Simulation summary

We ran TPSS on neutral antisite Ta on the Al sublattice (site 2 of 2) in Al2 Nb1 O8 Ta1 (space group C2, No. 5) (24-atom cell) and found that its calculated maximum bandgap in the neighbourhood of the Fermi energy is 2.692 eV and its calculated energy of the lowest unoccupied state relative to the highest occupied state is 0.000 eV.
We ran r2SCAN+rVV10+SOC on Sc substituting for Zr (site 1 of 2) in a sheet of Zr4SnSe10 (25% Sc) and found that its calculated maximum bandgap in the neighbourhood of the Fermi energy is 0.597 eV and its calculated energy of the lowest unoccupied state relative to the highest occupied state is 0.000 eV.
When MoO3-II (space group P21/m) is calculated with MVS, the calculated maximum bandgap in the neighbourhood of the Fermi energy is 2.444 eV and the calculated energy of the lowest unoccupied state relative to the highest occupied state is 2.444 eV. Measurements on MoO3 (α, orthorhombic) find a band gap of 3.0 eV (bulk, approximate value).
We ran rVV10 on Mn substituting for Sn (site 2 of 2) in SnS2 (space group R-3m) (1 in 12) and found that its calculated maximum bandgap in the neighbourhood of the Fermi energy is 0.311 eV and its calculated energy of the lowest unoccupied state relative to the highest occupied state is 0.311 eV. When SnS2 (P-3m1) is measured, the band gap is 2.1 eV (n-type).
When P substituting for Se in CsNa2SbSe4 (space group I-42m) (1 in 16) is calculated with HISS, the calculated maximum bandgap in the neighbourhood of the Fermi energy is 1.993 eV, the calculated energy of the lowest unoccupied state relative to the highest occupied state is 1.993 eV, the cell spin magnetic moment is 1 μB and the largest local magnetic moment (spin contribution) is 0.518 μB.
When Si-site B in scheelite-type ZrSiO4 (1 in 10) is calculated with HSE06, the calculated maximum bandgap in the neighbourhood of the Fermi energy is 4.789 eV, the calculated energy of the lowest unoccupied state relative to the highest occupied state is 0.624 eV, the cell spin magnetic moment is 1 μB and the largest local magnetic moment (spin contribution) is 0.194 μB. As measured, undoped ZrSiO4 (I41/amd) has a band gap of 7.1 eV (estimate from synchrotron-excited luminescence spectra).
We ran GW (G₀W₀@r2SCAN) on O-site N (site 6 of 12) in gamma-CuMoO4 (1 in 24) (remark: doubtful) and found that its calculated maximum bandgap in the neighbourhood of the Fermi energy is 1.212 eV.
When chalcopyrite ZnGeP2 is calculated with B1WC, the calculated maximum bandgap in the neighbourhood of the Fermi energy is 1.957 eV and the calculated energy of the lowest unoccupied state relative to the highest occupied state is 1.957 eV. In the lab, it shows a band gap of 2.05 eV (experimental pseudodirect gap quoted from Landolt-Börnstein).